Computed values

## Sc$_2$GaBi$_3$ in P-6m2, No. 187
PET-OMat-S (machine-learned potential) results
volume: 28.9 Å³/atom

## Ag$_4$In$_4$Se$_7$S in R3m, No. 160
SevenNet-l3i5 (machine-learned potential) results
volume: 22.8 Å³/atom

## NbIrCo$_2$ in P4/mmm, No. 123
MACE-MPA-0 (machine-learned potential) results
volume: 13.2 Å³/atom

## Ir$_2$NbVO$_8$ in Pmmm, No. 47
PBEsol results
volume: 10.7 Å³/atom

## Cs$_2$LiAsI$_6$ in P4/mmm, No. 123
PBEsol results
volume: 38.9 Å³/atom

## LaLuO3 in P3m1, +2% uniaxial strain along [0001]
r2SCAN results
volume: 14.8 Å³/atom

## K$_2$NaInAs$_2$ in Ibam, No. 72
r2SCAN+D3(BJ) results
volume: 28.4 Å³/atom
lab value: volume = 29.26 Å³/atom (diffraction)

## PtCuAl3 in P3m1
PET-OMat-S (machine-learned potential) results
volume: 15.7 Å³/atom

## KCu$_3$O$_2$ in R-3m, No. 166
MACE-MPA-0 (machine-learned potential) results
volume: 17.5 Å³/atom

## zinc-blende SnGe, -0.5% biaxial strain in the (110) plane
PET-OMat-S (machine-learned potential) results
volume: 29.8 Å³/atom

## Co3NiSi8 in R-3m, at 10 GPa
PW91 results
volume: 12.3 Å³/atom

## TaNbCN in C2, No. 5
SevenNet-l3i5 (machine-learned potential) results
volume: 11.4 Å³/atom

## InAlP$_2$ in P-4m2, No. 115
PET-MAD-S 1.6 (machine-learned potential) results
volume: 23.0 Å³/atom

## CoNi in R-3m, No. 166
MACE-MPA-0 (machine-learned potential) results
volume: 11.0 Å³/atom

## SnSi6Ge7 in R3m
PBEsol results
volume: 22.2 Å³/atom

## B20 MnSi, +1.6% uniaxial strain along [111]
LDA results
volume: 11.0 Å³/atom
lab value: unstrained MnSi (P213): volume = 11.82 Å³/atom (diffraction)